Calculated properties

Task: estimate the rVV10 result for tetragonal Nb3S2 (I4/mmm).
Answer: E_form -0.80 eV atom⁻¹

Q: What does BEEF-vdW give for cubic Rb3NbTe4 (I-43m)?
A: The frequency of the lowest Γ-point optical mode (negative values denote imaginary frequencies) is 35.45 cm^-1.

Task: estimate the PBEsol+SOC result for UFeGa5 (P4/mmm).
Answer: near-Fermi-level density of states (DOS, window half-width ≈ 0.2 eV) 0.948 states/eV per atom, maximum site-projected spin moment 0.756 Bohr magnetons and maximum absolute site-resolved orbital moment m_orb 0.777 Bohr magnetons

Task: estimate the BEEF-vdW result for InAl3STe5 (Cm).
Answer: atomic volume 32.6 Å³/atom

Task: estimate the MACE-MPA-0 (machine-learned potential) result for tetragonal LaAu2Zn2 (I4/mmm).
Answer: E_form -0.57 eV atom⁻¹

Task: estimate the r2SCAN meta-GGA result for trigonal YZrSbO6 (P-31m).
Answer: E_form -2.96 eV atom⁻¹

Task: estimate the HSE06 hybrid DFT result for chalcopyrite CuInTe2.
Answer: calculated min. direct gap 0.963 eV
Measurements on it find a band gap of 0.95 eV (chalcopyrite, 298 K).

Q: What does HISS give for monoclinic PbGe3SSe3 (Cm) (-1.5% uniaxial strain along [010])?
A: The calculated bandgap energy is 0.67 eV.

Task: estimate the HSE06 hybrid DFT result for orthorhombic Cs3NaTe4 (Immm) (-0.8% uniaxial strain along [001]).
Answer: largest Cs–ligand distance in the first coordination shell 4.425 Å and average lateral strain 0.256 %

Q: What does DFT (PBEsol) give for rhombohedral Tl6WO12 (R-3)?
A: The atomic volume is 13.6 Å³/atom.

Task: estimate the LC-ωPBE result for triclinic C5H6N2O4 (P-1) (at 3 GPa).
Answer: calculated bandgap energy 10.58 eV

Q: What does r2SCAN meta-GGA give for rhombohedral TiNb2Ir4Al (R-3m)?
A: The volumetric mass density is 13.87 g/cm³, the avg. NN distance rNN is 2.595 Å, the a is 4.400 Å, the cell parameter along the c axis is 22.06 Å and the mean distance between the iridium site and the 8 closest atoms is 2.724 Å.

Q: What does DFT (PBEsol) give for rhombohedral CdHg3S4 (R3m) (+1.6% uniaxial strain along [1-100])?
A: The atomic volume is 25.4 Å³/atom.

Task: estimate the PET-MAD-S 1.6 (machine-learned potential) result for orthorhombic LaGe (Cmcm).
Answer: atomic volume 26.7 Å³/atom

Q: What does SevenNet-l3i5 (machine-learned potential) give for HfNbRuNi (P4mm)?
A: The atomic volume is 16.5 Å³/atom.

Q: What does r2SCAN meta-GGA give for trigonal AgNiIn2 (P3m1) (at 12 GPa)?
A: The a is 3.026 Å, the cell parameter along the c axis is 8.566 Å, the volumetric mass density is 9.684 g/cm³, the avg. NN distance rNN is 2.627 Å, the shortest center-to-vertex distance in the Ni coordination polyhedron is 2.532 Å and the largest Ni–ligand distance in the first coordination shell is 2.584 Å.

Task: estimate the SevenNet-0 (machine-learned potential) result for rhombohedral Fe7Cr6 (R-3m) (+2% biaxial strain in the (0001) plane, other dimensions held).
Answer: total energy per atom referenced to zero strain 11.30 meV per atom and average in-plane normal stress (+ tensile, − compressive) 7.531 GPa

Task: estimate the DFT (PBEsol) result for monoclinic Ca2Zr3O8 (C2/m).
Answer: E_form -3.41 eV atom⁻¹

Q: What does RPA@r2SCAN give for cubic TiCuNiGa (F-43m)?
A: The E_form is -0.42 eV atom⁻¹.

Task: estimate the r2SCAN meta-GGA result for rhombohedral Ba2GaAl (R3m).
Answer: atomic volume 40.5 Å³/atom

Task: estimate the MACE-MPA-0 (machine-learned potential) result for orthorhombic Fe6Mg2SnPb3 (Imm2) (at 9 GPa).
Answer: atomic volume 17.5 Å³/atom

Q: What does r2SCAN meta-GGA give for CaAg2Se2 (P-3m1)?
A: The calculated bandgap energy is 1.01 eV.

Task: estimate the AM05 result for WPt2Ni2 (C2/m).
Answer: near-Fermi-level density of states (DOS, window half-width ≈ 0.2 eV) 0.805 states/eV per atom

Q: What does SevenNet-l3i5 (machine-learned potential) give for Ta (Fd-3m)?
A: The atomic volume is 18.9 Å³/atom.
Experimentally, Ta (P-421m) has a volume of 18.34 Å³/atom (diffraction).

Q: What does HSE06 hybrid DFT give for cubic Nb6MnMg (Pm-3) (-0.8% uniaxial strain along [111])?
A: The total energy per atom referenced to zero strain is -0.280 meV per atom and the stress along the uniaxial loading direction (positive for tension) is 0.767 GPa.

Task: estimate the DFT (PBEsol) result for monoclinic PuGe2 (C2/c) (+2.25% uniaxial strain along [001]).
Answer: calculated bandgap energy 0.00 eV

Task: estimate the DFT (PBEsol) result for orthorhombic Pt5Zn3 (Pbam) (on the lattice of Pt5Al3).
Answer: K0 213 GPa

Q: What does DFT (PBEsol) give for SrScAg2Ga2 (P-3m1) (+0.75% uniaxial strain along [0001])?
A: The atomic volume is 21.6 Å³/atom.

Task: estimate the r2SCAN+D3(BJ) result for VMoSe3Te (Cm).
Answer: near-Fermi-level density of states (DOS, window half-width ≈ 0.2 eV) 0.444 states/eV per atom

Task: estimate the WC result for cubic Ba2NbMoO6 (Fm-3m) (at 20 GPa) (remark: not the ground state; doubtful: the k-mesh, or the interpolation on it, may be too coarse).
Answer: near-Fermi-level density of states (DOS, window half-width ≈ 0.2 eV) 0.312 states/eV per atom

Q: What does TASK give for tetragonal CrCo4Ga3 (P4/mmm) (at 8 GPa)?
A: The near-Fermi-level density of states (DOS, window half-width ≈ 0.2 eV) is 0.500 states/eV per atom, the near-EF spin polarization is 55.45 % and the maximum site-projected spin moment is 2.083 Bohr magnetons.

Q: What does DFT (PBEsol) give for orthorhombic ScWNi (Imma)?
A: The near-Fermi-level density of states (DOS, window half-width ≈ 0.2 eV) is 1.332 states/eV per atom, the near-EF spin polarization is 1.57 % and the maximum site-projected spin moment is 0.057 Bohr magnetons.